rhombohedral LaSb<sub>5</sub>O<sub>12</sub> (space group R-3m), +2.4% biaxial strain in the (0001) plane by PW91 → calculated smallest direct gap 2.919 eV
cubic hafnium(IV) silicate (space group F-43m) by DFT-PBEsol → calculated smallest direct gap 4.918 eV
rhombohedral cadmium zirconium titanium oxide (Cd<sub>2</sub>ZrTiO<sub>6</sub>) (space group R3) by PBE0 → calculated smallest direct gap 4.744 eV
monoclinic ordered Ga<sub>0.75</sub>Al<sub>0.25</sub>As (space group Cm) by DFT-PBE → calculated smallest direct gap 0.808 eV [experiment: Ga0.75Al0.25As (alloy, F-43m): band gap = 1.81 eV (film, 300 K, direct, reflectivity)]
trigonal LiSbS<sub>2</sub> (space group P3m1) by WC → calculated smallest direct gap 0.742 eV
trigonal elemental selenium (space group P3<sub>1</sub>21), -0.75% biaxial strain in the (0001) plane by revPBE+D3(BJ) → calculated smallest direct gap 0.215 eV [experiment: unstrained Se (P3221): smallest direct gap = 1.95 eV (at an unstated temperature)]
orthorhombic lead titanium tin oxide (Pb<sub>2</sub>TiSnO<sub>6</sub>) (space group Pmm2) by DFT-r2SCAN → calculated smallest direct gap 2.462 eV
hexagonal titanium(IV) oxide (space group P6<sub>2</sub>22), -4.5% biaxial strain in the (11-20) plane, other dimensions held by DFT-HSE06 → calculated smallest direct gap 5.664 eV [experiment: unstrained TiO2 (anatase, I41/amd): smallest direct gap = 3.5 eV]